* magnesium oxide: rigid-ion Morse (force field) volume 9.5 Å³ per atom [experiment: volume 9.34 Å³/atom (296 K, diffraction)]